When AlBaMg in No. 139 (-2% uniaxial strain along [110]) is calculated with PET-OMAD-S (machine-learned potential) (remark: without LO-TO splitting), the highest optical phonon frequency at Γ is 295 cm^-1.

We ran PBEsol on In4P3Sb in No. 160 (remark: without LO-TO splitting) and found that its highest optical phonon frequency at Γ is 315 cm^-1.

When Ca4NPTe in No. 63 is calculated with r²SCAN (remark: without LO-TO splitting), the highest optical phonon frequency at Γ is 502 cm^-1.

When C2Ga4SSe in No. 82 is calculated with r²SCAN (remark: doubtful: two programs disagree under PBEsol; without LO-TO splitting), the highest optical phonon frequency at Γ is 697 cm^-1.

When CoPdTi4 in No. 123 is calculated with MACE-MPA-0 (machine-learned potential) (remark: without LO-TO splitting), the highest optical phonon frequency at Γ is 317 cm^-1.

When rock-salt CsF in Fm-3m (-0.8% uniaxial strain along [001]) is calculated with PBEsol (remark: without LO-TO splitting), the highest optical phonon frequency at Γ is 128 cm^-1. In the lab, CsF (Fm-3m) shows a highest zone-centre phonon of 127 cm⁻¹ (film, far-infrared transmission).

When Mg4TiAg in P4/mmm is calculated with PET-MAD-S 1.6 (machine-learned potential) (remark: without LO-TO splitting), the highest optical phonon frequency at Γ is 266 cm^-1.

When F2OSc2Se in No. 166 is calculated with PBEsol (remark: without LO-TO splitting), the highest optical phonon frequency at Γ is 601 cm^-1.

When AsIn6Sb5 in No. 25 is calculated with r²SCAN (remark: without LO-TO splitting), the highest optical phonon frequency at Γ is 205 cm^-1.

When Ir2Si in No. 225 is calculated with vdW-DF3-opt1 (remark: without LO-TO splitting), the highest optical phonon frequency at Γ is 381 cm^-1.

We ran PBEsol on half-Heusler lithium zinc arsenide in No. 216 (at 4.5 GPa) (remark: without LO-TO splitting) and found that its highest optical phonon frequency at Γ is 364 cm^-1.

We ran MEAM (force field) on Fe3Mn4Ni in No. 123 (remark: without LO-TO splitting) and found that its highest optical phonon frequency at Γ is 291 cm^-1.

When CsI6LaTl2 in No. 146 is calculated with PBEsol (remark: without LO-TO splitting), the highest optical phonon frequency at Γ is 129 cm^-1.

We ran AM05 on RbO2F2 in C2/m (remark: doubtful: it relaxed to a cell whose proportions differ from the given one's by over 8%; without LO-TO splitting) and found that its highest optical phonon frequency at Γ is 1565 cm^-1.

When Fe2TiZr in No. 123 is calculated with r²SCAN (remark: without LO-TO splitting), the highest optical phonon frequency at Γ is 348 cm^-1.

When CsK2O8P2Sc in No. 164 (+1.2% uniaxial strain along [11-20]) is calculated with r²SCAN (remark: without LO-TO splitting), the highest optical phonon frequency at Γ is 1160 cm^-1.